| formula | space group | case | functional | remark | result | lab value |
|---|---|---|---|---|---|---|
| BiRuO3 | R3c | - | CHGNet 0.3.0 (machine-learned potential) | doubtful: it relaxed to a cell whose proportions differ from the given one's by over 8% | elastic modulus C44 31.37 GPa; Poisson's ratio from the Hill-averaged bulk and shear moduli 0.412; longitudinal wave velocity of the polycrystalline aggregate 4.133 km/s; shear sound speed (polycrystalline) 1.597 km/s; elastic Debye temperature θD 230.3 K | - |
| NbP | I41md | -1% biaxial strain in the (001) plane | HSE06 | doubtful: the step to a band edge, which was taken from another method's bands, may not hold here | theoretical energy band gap 0.0 eV | unstrained NbP (I41md): band gap 0 eV (a metal, no gap) |
| TiCl4 | C2/c | - | PBE+D3(BJ) | doubtful | length of lattice vector a 11.68 Å; length of lattice vector b 7.197 Å | - |
| Sc2TaNbO8 | I-4, tetragonal | -1% (001) biaxial strain | r2SCAN+D3(BJ)-ATM | - | theoretical minimum direct energy gap 4.293 eV | - |
| ordered Hf0.75Ti0.25N | Pm-3m, cubic | uniaxially strained by +2.4% along [111] | r²SCAN | - | theoretical energy band gap 0.0 eV | - |
| Ta3Hf3C2N | P3 | - | r²SCAN | - | volume per atom 15 Å^3/atom | - |
| alpha-Zr | - | +3% (10-10) biaxial strain | PET-OMat-S (machine-learned potential) | - | total energy per atom referenced to zero strain 16.79 meV per atom; average in-plane normal stress (+ tensile, − compressive) 4.058 GPa | - |
| TaCo6Ge6 | P6/mmm | - | SevenNet-0 (machine-learned potential) | - | E_form -0.2 eV/atom | - |
| ordered Ga0.5Al0.5Bi | P3m1, trigonal | - | PBEsol | - | DOS within ~0.2 eV of EF 0.045 states/eV per atom; modulus of rigidity (Hill average) 21.47 GPa; modulus of elasticity (Hill average) 55.14 GPa; elastic modulus C11 73.87 GPa; elastic modulus C12 31.27 GPa; elastic modulus C13 21.27 GPa | - |
| InCuO | Cmme, orthorhombic | - | PBEsol | doubtful | volume per atom 17 Å^3/atom | - |
| wolframite-type ScNbO4 | P2/c, monoclinic | - | SevenNet-l3i5 (machine-learned potential) | - | E_form -3.0 eV/atom | - |
| V3C2F | P-4m2 | - | PBE | - | volumetric mass density 5.216 g/cm³; ⟨dNN⟩ 2.104 Å; length of lattice vector a 2.777 Å; c 8.083 Å; d_avg (V site to first-shell neighbours) 2.128 Å | - |